DFT results

crystal, space group, case, functional, result, measured
AlGe2Si2As, "P3m1, No. 156", -, HSEsol, energy of formation -0.16 eV/atom, -
CsBiC2O6, "P2_1, No. 4", -, r²SCAN+rVV10, energy of formation -1.62 eV/atom, -
YSiBr5, "P2_1/m, No. 11", -, DFT-HSE06, computed band gap 2.55 eV, -
Sc2NbRu3, Cmmm, -, DFT-r2SCAN, shear modulus 91 GPa; Young's modulus 235 GPa, -
trirutile WV2O6, -, -, "HSE06, on the structure from r²SCAN+U, of the electrons alone, at long wavelengths", birefringence 0.017; refractive index 2.478, -
PbAs2O6, "P-31m, No. 162", temperature: 300, Boltzmann equation in r²SCAN, "mean lattice thermal conductivity at 300 K by the Boltzmann equation in r2SCAN 8.24 W/(m K); lattice thermal conductivity in r2SCAN at 300 K in the worst direction 3.66 W/(m K); ratio of the lattice thermal conductivity in r2SCAN at 300 K in the best direction to that in the worst 2.9; mean width of the phonons, as a share of their frequency, in r2SCAN at 300 K 1.2 %; share of the lattice thermal conductivity that is tunnelling between modes at 300 K by the Boltzmann equation in r2SCAN 2.82 %", -
FeSi2, Cmce, "(101) surface, no spin", DFT-r2SCAN, work function 4.91 eV, "FeSi2 (Cmce): work function = 4.7 eV (film, ultraviolet photoelectron spectroscopy)"
Cu2YGdO4, "P-3m1, No. 164", -, DFT-r2SCAN, energy of formation -2.54 eV/atom, -
InN, Pbam, (601) surface, DFT-r2SCAN, surface energy 1.47 J/m2, -
RhNa6H8, "Fm-3m, No. 225", -, anisotropic Eliashberg theory in r²SCAN, superconducting temperature by anisotropic Eliashberg theory in r2SCAN 0.0 K, -
InScSrO4, "Pmc2_1, No. 26", -, DFT-r2SCAN, density 5.73 g/cm³; energy above competing phases 13 meV/atom; cohesive energy 5.72 eV/atom, -
Tl2Ca2Pb2Mg3Ge4S16, I-42d, temperature: 300, Boltzmann equation in r²SCAN, "mean lattice thermal conductivity at 300 K by the Boltzmann equation in r2SCAN 0.42 W/(m K); lattice thermal conductivity in its worst direction at 300 K by the Boltzmann equation in r2SCAN 0.41 W/(m K); ratio of the best direction's lattice thermal conductivity to the worst's at 300 K by the Boltzmann equation in r2SCAN 1.08; mean width of the phonons, as a share of their frequency, in r2SCAN at 300 K 5.7 %; share of the lattice thermal conductivity that is tunnelling between modes in r2SCAN at 300 K 69 %", -